Computed values

## Zr2Mo2I5Cl9 [P1, #1]
r2SCAN+U results
mass per unit volume: 3.45 g/cm^3

## BiHgS2Cl [Pnma, #62]
r2SCAN+rVV10 results
net magnetic moment μ: 0.00 μ_B/atom

## Tl2Au4S3 [Pmmn, #59]
r2SCAN results
average volume per atom: 24.6 Å³/atom
observed: volume = 23.30 Å³/atom (diffraction)

## Li3Y5W2B20 [Cmmm, #65]
r2SCAN results
mass per unit volume: 5.58 g/cm^3
E_coh: 6.02 eV atom⁻¹
DOS at EF: 0.269 per eV per atom

## Cs2PdSb2 [I4/m, #87]
r2SCAN results
mass per unit volume: 4.44 g/cm^3
formation energy ΔEcp relative to the most competing phases: 112 meV atom⁻¹
E_coh: 2.63 eV atom⁻¹

## Mo4BeB3 [I4/mcm, #140]
PBE results
net magnetic moment μ: 0.00 μ_B/atom

## Fe2RhPd [P4/mmm]
r2SCAN results
calculated VBM–CBM gap: 0.00 eV

## OsBeGe [I4mm, #107]
r2SCAN results
calculated VBM–CBM gap: 0.55 eV

## Ho2Au5 [P2_1/m, #11]
PBE results
formation energy from the elements: -0.78 eV atom⁻¹

## KBS2O8 [C2, #5]
HSE06 results
net magnetic moment μ: 0.00 μ_B/atom

## MnTaO3F [Cc]
r2SCAN+U results
average volume per atom: 12.5 Å³/atom

## scandium chloride [R-3, #148]
r2SCAN+rVV10 results
formation energy from the elements: -2.51 eV atom⁻¹
observed: formation enthalpy = -925.1 kJ/mol (298 K)

## Ac2ZnZrO6 [C2/m, #12]
HSE06 results
net magnetic moment μ: 0.00 μ_B/atom

## IrTe2Br [Pmma]
r2SCAN+rVV10 results
average volume per atom: 29.5 Å³/atom

## MgVF4 [Cmmm, #65]
r2SCAN+U results
net magnetic moment μ: 0.00 μ_B/atom

## CsFeCr2O8 [P-3, #147]
r2SCAN+U results
formation energy from the elements: -1.82 eV atom⁻¹